Calculated properties

Within r²SCAN, ZrFe₆Ge₄ in R-3m is found to have a highest Γ-point phonon frequency without LO–TO splitting of 312 1/cm. tetragonal PdO was studied in r²SCAN, where its highest Γ-point phonon frequency without LO–TO splitting equals 606 1/cm. In the lab, it shows a highest zone-centre phonon of 651 cm⁻¹ (single crystal, polarized Raman scattering).